At the PET-OMat-S (machine-learned potential) level, MnCoSi [Pnma] shows a volume of 12 Å³/atom. Experiment gives MnCoSi (Pnma) a volume of 12.34 Å³/atom (diffraction).
At the PBE+D3(BJ) level, Sn substituting for Al (site 7 of 8) in Al8Se5S3 [Pm] (1 in 16) (remark: doubtful) shows an energy of substitution of 1.4 eV.
At the PBEsol level, Si on the Ga site (Si_{Ga}) (site 4 of 5) in AlGa5As6 [Pm] (on 1 of 10 sublattice sites) shows a calculated widest DOS gap near the Fermi level E_F of 0.365 eV and a calculated energy gap between occupied and unoccupied states of 0.000 eV.
At the r²SCAN level, CoPdO2 delafossite (10-10) (4.1 Å thick) shows a WF of 5.8 eV. In experiments on CoPdO2 (R-3m), the work function is 7.8 eV (single crystal, (0001) face, scanning tunnelling microscopy).
According to PBEsol, InSc2N3 (100) [C2/m] (14.4 Å thick) has a surface energy per unit area of 2.2 J m⁻².
At the r2SCAN+D3(BJ) level, HfZrSe4 [C2/m] shows a cell parameter a of 13.98 angstrom, a lattice parameter b of 3.767 angstrom, a unit-cell edge length c of 6.519 angstrom, a density ρ of 6.406 g/cc, an average nearest-neighbor distance ⟨d_NN⟩ of 2.667 angstrom and an angle β between the conventional lattice vectors a and c of 117.8 °.
At the PBE level, NbTaC2 (11-20) [P-6m2] (3.7 Å thick) shows a density of states within about 0.2 eV of the Fermi energy of 0.307 states/eV per atom.
At the HSE06@PBE level, the (110) surface of Li2SiO3 [Cmc21] (4.6 Å film) shows a calculated smallest direct gap of 5.965 eV.